Computed values

SnSi4C5 (R3m) by PET-OMAD-S (machine-learned potential) -> volume per atom 11.4 A^3/atom
SbNbAs₂F₂ (P6̄m2) by rev-vdW-DF2 -> volume per atom 18.2 A^3/atom
CuI (P3m1), -1% biaxial strain in the (0001) plane by r2SCAN+D3(BJ) -> volume per atom 25.7 A^3/atom [experiment: unstrained CuI (F-43m): volume 29.08 Å³/atom (diffraction)]
Bi-IV by PBE -> volume per atom 32.6 A^3/atom [experiment: Bi (R-3m): volume 35.39 Å³/atom (diffraction)]